Computed values

Calculations on a neutral Lu-site vacancy in Lu2AlGaB8 (Amm2, no. 38) (24 atoms/cell) with r2SCAN+SOC yield a DOS within ~0.4 eV of E_F of 0.140 states/eV per atom.
With PBE+D3(BJ), we obtain for a neutral Al-site vacancy (site 1 of 2) in Al3Sn (I4/mmm, no. 139) (32 atoms/cell) a DOS within ~0.4 eV of E_F of 0.476 states/eV per atom.
Calculations on body-centered cubic W with DFT (PBE) yield a DOS within ~0.2 eV of E_F of 0.447 states/eV per atom and an average Fermi velocity of 8.060 10⁵ m/s.
With r2SCAN+D3(BJ)-ATM, we obtain for a 2D slab of rhombohedral WS2 (1-layer slab) an ionization potential of 5.93 eV. Experiment gives WS2 (R3m) an ionisation energy of 5.74 eV (film, 1 layer).
Calculations on ZrNF (P2_1/c, no. 14) with DFT (PBEsol) yield a lattice parameter along the a axis of 5.355 angstrom, a lattice parameter b of 5.297 angstrom, a lattice constant c of 5.369 angstrom, a ρ of 5.506 g/cm³, a nearest-neighbor distance averaged over all atoms of 2.137 angstrom and a β (conventional cell) of 100.3 degrees.
With DFT-LDA, we obtain for the (001) face of MnP-type CrP (d_slab = 8.8 Å) (remark: doubtful: it includes the strain energy of another functional's geometry) a surface energy per unit area of 2.93 J m⁻².
With rev-vdW-DF2, we obtain for the (0001) face of beta-Sn3N4 (d_slab = 3.4 Å) an ionization potential of 6.33 eV. Experiment gives Sn3N4 (Fd-3m) an ionisation energy of 5.9 eV (film).
With GFN1-xTB (tight binding), we obtain for CoIrNi2Si8 (R-3m, no. 166) a bulk modulus B of 120 GPa.
Calculations on Al2PAs (Pmn21) with DFT (PBEsol) yield an atomic volume of 21.6 Å³ per atom.
Calculations on ScInN2 (P4/mmm, no. 123) with r2SCAN meta-GGA yield a ΔH_f of -1.00 eV atom⁻¹.
Calculations on Ag incorporated on the Zn sublattice (site 5 of 5) in Mg2Zn5O7 (R3m, no. 160) (1-in-15 replacement) with PET-OMat-S (machine-learned potential) yield an energy of substitution of 3.61 eV.
With HSE06@PBE, we obtain for a 2D slab of 4H-GaSe (2 monolayers) an ionization potential of 5.84 eV. When GaSe (phase not stated) is measured, the ionisation energy is 5.4 eV.
Calculations on GaAl7 (R-3m) with DFT-LDA yield an atomic volume of 16.1 Å³ per atom.
With rev-vdW-DF2, we obtain for a neutral Mo antisite on the W site in WMoS2Te2 (P3m1, no. 156) (24 atoms/cell) an average displacement of first-nearest-neighbor atoms away from the defect site of 0.000 angstrom and a displacement d_max of the most displaced host atom of 0.012 angstrom.
With MS2, we obtain for the (110) surface of NbRu2Al (P4/mmm) (8.7 Å film) (remark: doubtful: it includes the strain energy of another functional's geometry) a surface energy per unit area of 2.54 J m⁻².
With r2SCAN meta-GGA, we obtain for the (010) surface of Hf2CoNi3Si4 (Cm) (7.4 Å film) a calculated band-gap energy of 0.00 eV.
Calculations on the (11-20) face of delafossite LaCuO2 (d_slab = 3.8 Å) with r2SCAN meta-GGA yield a nearest-neighbor distance averaged over all atoms of 1.896 angstrom, a distance between the top and bottom atomic planes of the slab of 1.744 angstrom and a shortest nearest-neighbor distance of 1.781 angstrom.
Calculations on Mg2Zn2HF7 (Cm, no. 8) with DFT (PBE) yield a ΔH_f of -2.58 eV atom⁻¹.
Calculations on a neutral Se antisite on the Ge site (site 2 of 4) in Ge4SSe2Te (R3m, no. 160) (32 atoms/cell) with DFT (PBE) yield a calculated E_LUMO − E_HOMO of 0.085 eV.
With DFT (PBE), we obtain for the (100) face of YSc2In2N5 (C2/m, no. 12) (d_slab = 9.4 Å) (remark: doubtful: it includes the strain energy of another functional's geometry) a surface energy per unit area of 2.16 J m⁻².
With DFT-LDA, we obtain for the (11-20) face of TaSi2C3 (P3m1, no. 156) (d_slab = 4.7 Å) a work function of 4.67 eV.
With DFT-LDA, we obtain for beta-Ge3N4 a calculated maximum gap around the Fermi energy of 2.253 eV and a calculated E_LUMO − E_HOMO of 2.253 eV.
Calculations on the (11-20) face of W2Ag (P-3m1, no. 164) (d_slab = 6.9 Å) with SevenNet-l3i5 (machine-learned potential) yield a surface energy per unit area of 2.69 J m⁻².
With DFT (PBE), we obtain for Na3SbSe3S (R3m) a ρ of 3.595 g/cm³, a nearest-neighbor distance averaged over all atoms of 2.618 angstrom, a lattice parameter along the a axis of 10.81 angstrom, a lattice constant c of 6.298 angstrom, a ⟨d_NN⟩ for S of 2.366 angstrom and a ⟨d_NN⟩ for Se of 2.517 angstrom.